{"formula": "YPtMn", "sg": "Pmma", "case": "on the lattice of YNiMn", "xc": "DFT-HSE06", "density of states within about 0.2 eV of the Fermi level [states/eV per atom]": 0.472}
{"formula": "ordered YP0.2As0.8", "sg": "Immm", "case": "+2.4% biaxial strain in the (001) plane, other dimensions held", "xc": "DFT-r2SCAN", "density of states within about 0.2 eV of the Fermi level [states/eV per atom]": 0.067, "energy relative to the unstrained cell [meV/atom]": 16.66, "mean in-plane stress, positive in tension [GPa]": 4.391}
{"formula": "RuRh2CoAl4", "sg": "R-3m", "xc": "DFT-r2SCAN", "density of states within about 0.2 eV of the Fermi level [states/eV per atom]": 0.175}
{"formula": "Cu4HgSn", "sg": "C2/m", "xc": "DFT-r2SCAN", "density of states within about 0.2 eV of the Fermi level [states/eV per atom]": 0.249}
{"formula": "SrRu2Pb2", "sg": "I4/mmm", "case": "on the lattice of SrRu2Ge2", "xc": "DFT (LDA)", "density of states within about 0.2 eV of the Fermi level [states/eV per atom]": 0.562}
{"formula": "MnFeCo6", "sg": "Cmmm", "xc": "DFT-PBEsol", "remark": "doubtful", "density of states within about 0.2 eV of the Fermi level [states/eV per atom]": 1.387, "spin polarisation near the Fermi level [%]": -30.05, "shear modulus (Hill average) [GPa]": 124.5, "Young's modulus (Hill average) [GPa]": 307.3, "largest spin moment on one atom [μB]": 1.904, "Poisson's ratio (Hill average)": 0.234}
{"formula": "In3CuO", "sg": "P4/mbm", "case": "on the lattice of Sc3CuO", "xc": "r2SCAN+D3(BJ)", "density of states within about 0.2 eV of the Fermi level [states/eV per atom]": 0.294}
{"formula": "YIr2In", "sg": "P63/mmc", "xc": "SCAN", "density of states within about 0.2 eV of the Fermi level [states/eV per atom]": 0.940}
{"formula": "Hf3Mn2Ag", "sg": "P4/mmm", "case": "at 5 GPa", "xc": "HSEsol", "density of states within about 0.2 eV of the Fermi level [states/eV per atom]": 0.364}
{"formula": "MnIr2Al3", "sg": "P4/mmm", "case": "-1.2% biaxial strain in the (110) plane", "xc": "rMS-RPBEl", "density of states within about 0.2 eV of the Fermi level [states/eV per atom]": 0.323, "spin polarisation near the Fermi level [%]": -68.70, "largest spin moment on one atom [μB]": 1.627}
{"formula": "Mg4GaPb5", "sg": "P4/mmm", "case": "on the lattice of Mg4GaSn5", "xc": "DFT-r2SCAN", "density of states within about 0.2 eV of the Fermi level [states/eV per atom]": 0.375}
{"formula": "Fe4ZnGa3", "sg": "R-3m", "xc": "DFT-HSE06", "density of states within about 0.2 eV of the Fermi level [states/eV per atom]": 0.291, "spin polarisation near the Fermi level [%]": -38.14, "largest spin moment on one atom [μB]": 2.951}
{"formula": "L12 Fe3Ga", "sg": "Pm-3m", "case": "-2.25% uniaxial strain along [111]", "xc": "r2SCAN+SOC", "density of states within about 0.2 eV of the Fermi level [states/eV per atom]": 0.374, "largest spin moment on one atom [μB]": 2.501, "largest orbital moment on one atom, in size [μB]": 0.046, "experimental value": "unstrained Fe3Ga (Fm-3m): ordered moment 2.5 μB (for Fe)"}
{"formula": "CoZn6Pd", "sg": "P4/mmm", "xc": "DFT (LDA)", "density of states within about 0.2 eV of the Fermi level [states/eV per atom]": 0.507}
{"formula": "Y2Ni3ZnGe4", "sg": "P-4m2", "case": "at 16 GPa", "xc": "N12", "density of states within about 0.2 eV of the Fermi level [states/eV per atom]": 0.324}
{"formula": "Pd2Cu2Sn", "sg": "C2/m", "xc": "DFT-PBEsol", "density of states within about 0.2 eV of the Fermi level [states/eV per atom]": 0.390, "shear modulus (Hill average) [GPa]": 34.66, "Young's modulus (Hill average) [GPa]": 96.91, "Poisson's ratio (Hill average)": 0.398, "longitudinal speed of sound in a polycrystal [km/s]": 4.413, "transverse speed of sound in a polycrystal [km/s]": 1.816}